{"formula": "TaHgS2", "sg": "R-3m", "case": "(11-20) surface, 9.9 Å film", "xc": "GGA-PBEsol", "mean distance to the nearest neighbour [Å]": 2.485, "distance between the film's outermost nuclei [Å]": 8.908, "shortest distance between two atoms [Å]": 2.267}
{"formula": "K6Cl5Br", "sg": "C2/m", "case": "S substituting for Cl (site 1 of 3), 20% S", "xc": "TPSS", "net spin moment of the cell [μB]": 1, "largest spin moment on one atom [μB]": 0.810}
{"formula": "tetragonal LiAlO2 (lithium aluminate)", "sg": "P41212", "case": "(001) facet, 4.7 Å film", "xc": "HSE06@PBE", "computed band gap [eV]": 5.12}
{"formula": "orthorhombic tridymite (silica)", "sg": "C2221", "xc": "MACE-MPA-0+D3(BJ) (machine-learned potential)", "volume [Å³ per atom]": 14.8, "observed": "volume 15.08 Å³/atom (diffraction)"}
{"formula": "tetragonal Sc3AlN4(100) slab", "sg": "I4/mmm", "case": "11.0 Å film", "xc": "GGA-PBEsol", "mean distance to the nearest neighbour [Å]": 2.110, "distance between the film's outermost nuclei [Å]": 8.821, "shortest distance between two atoms [Å]": 2.022}
{"formula": "K3PtO2", "sg": "P42/mnm", "case": "(100) surface, 12.5 Å film", "xc": "GGA-PBE", "mean distance to the nearest neighbour [Å]": 2.279, "distance between the film's outermost nuclei [Å]": 11.29, "shortest distance between two atoms [Å]": 1.893}
{"formula": "tetragonal Ti2AuCu(110) slab", "sg": "P4mm", "case": "6.8 Å film", "xc": "GGA-PBEsol", "density of states within about 0.2 eV of the Fermi level [states/eV per atom]": 1.051}
{"formula": "monoclinic Zn6SeTe5", "sg": "C2", "xc": "Stillinger-Weber (force field)", "bulk modulus [GPa]": 60}
{"formula": "ZrO2", "sg": "P42/nmc", "case": "neutral Zr interstitial, 24-atom cell", "xc": "HSE06@PBE", "computed widest gap near the Fermi level [eV]": 3.208, "computed gap between filled and empty levels [eV]": 1.615, "observed": "undoped ZrO2 (tetragonal, P42/nmc): band gap 5.8 eV"}
{"formula": "rhombohedral Pb2SSe(11-20) slab", "sg": "R-3m", "case": "8.6 Å film", "xc": "HSE03", "computed band gap [eV]": 1.74, "observed": "bulk PbS0.5Se0.5 (alloy, Fm-3m): band gap 0.33 eV (300 K)"}
{"formula": "trigonal HfZr3S8", "sg": "P-3m1", "case": "2D sheet, 2 layers", "xc": "PBE+D3(BJ)", "cleavage energy [J/m²]": 0.45}
{"formula": "AlB2P3", "sg": "Cmc21", "xc": "GGA-PBE", "mean distance from Al to its 4 nearest neighbours [Å]": 2.354}